DFT results

Formula & Symmetry & Case & Theory & Remark & Result & measured \\
\hline
NbNi$_{2}$ & Cmcm & - & TASK & - & theoretical energy gap 0.00 eV & - \\
CaPdAlSi$_{2}$ & I-4m2 & - & mBEEF & - & atomic volume 17.5 Å³ per atom & - \\
BaO & F-43m & - & TASK & - & theoretical energy gap 4.84 eV & BaO (phase not stated): band gap 3.98 eV (2 K, direct, at X) \\
Fr2Na3Cl5 & C2/m & - & PBEsol & - & static k value 6.7 & - \\
GdCuMnGe2 & I-4m2 & - & N12 & - & atomic volume 16.7 Å³ per atom & - \\
LaZnCu$_{4}$ & F-43m & - & HSE06 & without LO-TO splitting & highest optical phonon frequency at Γ 232 cm^-1 & - \\
TaVN$_{2}$ & P-6 & - & r2SCAN & doubtful & electron-phonon resistivity at 300 K 63.3 μΩ-cm & - \\
SnGeSi2O8 & Immm & - & HSE06 & - & electron effective mass m* 0.33 m₀ & - \\
ordered Cd$_{0.75}$Hg$_{0.25}$S$_{0.25}$Se$_{0.75}$ & Pm & - & HISS & - & atomic volume 27.7 Å³ per atom & - \\
Au2ScF5 & Immm & at 6 GPa & HSE06 & - & length of lattice vector a 4.003 angstrom; lattice parameter b 5.591 angstrom; lattice constant c 9.993 angstrom; D$_{calc}$ 7.928 g/cm^3; ⟨d$_{NN}$⟩ 2.104 angstrom; mean bond length between the Au site and its 9 nearest neighbours 2.664 angstrom & - \\
Ba$_{2}$RuInO$_{6}$ & Fm-3m & - & HSE06 & not the ground state & bulk modulus B 158 GPa & - \\
ordered InAs$_{0.25}$Sb$_{0.75}$ & P3m1 & - & LDA & without LO-TO splitting & highest optical phonon frequency at Γ 211 cm^-1 & - \\
Tl$_{2}$ThSnS$_{4}$ & P2/m & - & PBEsol & - & E$_{f}$ -1.00 eV/atom & - \\
Rb$_{2}$PtS$_{2}$ & Immm & lattice fixed to that of K$_{2}$PtS$_{2}$ & r2SCAN & - & theoretical energy gap 1.56 eV & - \\
ordered ZnSe$_{0.75}$Te$_{0.25}$ & I-42m & - & PBEsol & - & elastic constant C$_{33}$ 83.47 GPa; elastic constant C$_{44}$ 37.42 GPa; isotropic Poisson ratio (VRH) 0.304; longitudinal wave velocity of the polycrystalline aggregate 4.209 km s⁻¹; transverse elastic wave velocity in the polycrystal 2.234 km s⁻¹; Debye temperature derived from elastic moduli 258.9 K & - \\
ordered AlP$_{0.8}$As$_{0.2}$ & Imm2 & under 2 GPa pressure & PET-MAD-S 1.6 (machine-learned potential) & - & atomic volume 20.5 Å³ per atom & - \\
NbNiSn & F-43m & - & HSE06 & - & atomic volume 17.5 Å³ per atom & - \\
MnFeCoSn & Pmmm & lattice fixed to that of MnCoRuSn & PBEsol+DMFT & - & largest long-lived d-shell local moment in the paramagnetic state 3.521 Bohr magnetons; maximum short-time (τ = 0) d-shell moment 3.682 Bohr magnetons & - \\
Na3Li3TePo2 & Imm2 & +1.5% uniaxial strain along [001] & HSE06 & - & theoretical energy gap 2.48 eV & - \\
manganese fluorotitanate & Fm-3m & +2% axial strain along [111] at fixed cross-section & MS-B86bl & - & net spin moment 0.62 μB per atom & - \\
Ta$_{2}$Pb & I4/mmm & - & MS2 & - & average DOS within approximately ±0.2 eV of the Fermi level 0.419 states/eV per atom; average band velocity magnitude at E$_{F}$ 5.390 10⁵ m/s & - \\
powellite (calcium molybdenum oxide) & - & (110) biaxial strain, ε = +0.5% & HSE06 & - & atomic volume 13.2 Å³ per atom & unstrained CaMoO4 (I41/a): volume 12.98 Å³/atom (diffraction) \\
ordered Ga$_{0.75}$Al$_{0.25}$As$_{0.25}$Sb$_{0.75}$ & Cm & - & PBEsol & - & atomic volume 27.1 Å³ per atom & - \\
CsRbKBi & F-43m & - & PBEsol & without LO-TO splitting & highest optical phonon frequency at Γ 94 cm^-1 & - \\